Calculated properties

When In₃AuAl₃Ge₂ (space group P6̄2m, hexagonal) is calculated with HSE06, the theoretical band gap is 0.00 eV.
When Ag₃CuSe₂ (space group R32, rhombohedral) (under biaxial strain of -1.5% in the (112̄0) plane) is calculated with HSE06, the theoretical band gap is 0.49 eV.
When TaRu₄ (space group I4/m, tetragonal) is calculated with PBEsol, the theoretical band gap is 0.00 eV.
When C₃H₆N₈ (space group P1̄, triclinic) (at 3 GPa) is calculated with HSE06+D3(BJ), the theoretical band gap is 5.21 eV.
We ran HSEsol on RuAu₇ (space group Fm3̄m, cubic) and found that its theoretical band gap is 0.00 eV.
We ran HLE17 on Ta₂CoIrSi₂ (space group P4̄m2, tetragonal) and found that its theoretical band gap is 0.79 eV.
When CoPd₂Ni₉ (space group I4/mmm, tetragonal) (ordered, space group I4/mmm, 56% unlike pairs) is calculated with r2SCAN, the theoretical band gap is 0.00 eV.
We ran r²SCAN+D4 on In₅GaAs₆ (space group P3m1, trigonal) (constrained to the In₅GaP₆ lattice) and found that its theoretical band gap is 0.38 eV.
When PbHg2ZnTe4 (space group R3m) is calculated with GW (G₀W₀@r²SCAN), the theoretical band gap is 0.73 eV.
We ran HSE06+D3(BJ) on C₆Cl₃F₃ (space group C2/c, monoclinic) and found that its theoretical band gap is 4.77 eV.
We ran PBEsol on ordered Cd₀.₇₅Zn₀.₂₅S₀.₂₅Se₀.₇₅ (space group P3m1, trigonal) (+0.75% [11̄00] uniaxial strain) and found that its theoretical band gap is 0.49 eV.
We ran SOGGA on InGa₅P₂Sb₄ (space group P3m1, trigonal) (under biaxial strain of +0.75% in the (0001) plane) and found that its theoretical band gap is 0.00 eV.
When CrZn₃ (space group I4/mmm, tetragonal) is calculated with r2SCAN, the theoretical band gap is 0.00 eV.
When ordered SrAgP₀.₅Sb₀.₅ (space group P6̄m2, hexagonal) is calculated with HSE06 (remark: doubtful), the theoretical band gap is 0.23 eV.
We ran BLYP on MnAuLi (space group I4mm, tetragonal) (120° spin spiral) and found that its theoretical band gap is 0.00 eV.
We ran DD-r²SCANH+SOC on barium difluoride (space group P4/nmm, tetragonal) (ε = -1.5% along [110], all other strain components zero) and found that its theoretical band gap is 11.22 eV. When unstrained BaF2 (Fm-3m) is measured, the band gap is 10.6 eV (probably a direct gap, at 298 K, by two-photon absorption).
When Hf₂Ni₂AlAs (space group I4̄2d, tetragonal) (-1% [001] uniaxial strain) is calculated with GW (G₀W₀@HSE06), the theoretical band gap is 1.08 eV.
We ran DSH on Cd2HfTiO6 (space group R3) (-1.5% uniaxial strain along [0001]) and found that its theoretical band gap is 5.47 eV.
We ran HSE06 on hexagonal vanadium disilicide (+2% [0001] uniaxial strain) and found that its theoretical band gap is 0.00 eV. Experiment gives unstrained VSi2 (P6222) a band gap of 0 eV (a metal, no gap).
We ran PBEsol on RhNi (space group I4₁/amd, tetragonal) and found that its theoretical band gap is 0.00 eV.
We ran HSE06 on RbLiIrCl₆ (space group P3̄1m, trigonal) and found that its theoretical band gap is 0.00 eV.
We ran HSE06 on Mn₂GeCl₆ (space group C2/m, monoclinic) (ferromagnetic alignment) and found that its theoretical band gap is 4.62 eV.
When ScTlS₂O₈ (space group P3̄m1, trigonal) is calculated with r2SCAN, the theoretical band gap is 4.77 eV.
When Rh₂Pt₄In₇Sn (space group Pm, monoclinic) (+0.8% [100] uniaxial strain) is calculated with HSE12, the theoretical band gap is 0.00 eV.
When scheelite SrWO4 (space group I41/a) (+4.5% shear strain between [001] and [100]) is calculated with evGW0@PBEsol, the theoretical band gap is 7.08 eV.
When CsMoBr6 (space group R-3m) is calculated with HSE06, the theoretical band gap is 1.26 eV.
We ran WC on rutile-type tantalum(IV) oxide and found that its theoretical band gap is 0.00 eV. When TaO2 (P42/mnm) is measured, the band gap is 0.3 eV (film, spectroscopic ellipsometry).
When wadsleyite (dimagnesium silicate) (+3.6% equibiaxial strain in (001), other strain components zero) is calculated with M06-2X, the theoretical band gap is 9.32 eV. As measured, unstrained Mg2SiO4 (forsterite, Pnma) has a band gap of 8.7 eV (300 K, normal-incidence specular reflectance).
When ordered SnS₀.₅Se₀.₅ (space group P4/mmm, tetragonal) (constrained to the Pb₂SSe lattice) is calculated with PBEsol, the theoretical band gap is 0.00 eV.
We ran LDA on CoPtBr₆ (space group C2/m, monoclinic) (spins antiparallel between neighbouring (110) planes) and found that its theoretical band gap is 0.00 eV.
When Au₂CuSn (space group R3m, rhombohedral) is calculated with r2SCAN, the theoretical band gap is 0.00 eV.
When Ti₂W₂Co₂NiPt (space group Cmmm, orthorhombic) (under biaxial strain of -1% in the (001) plane) is calculated with HSE06, the theoretical band gap is 0.00 eV.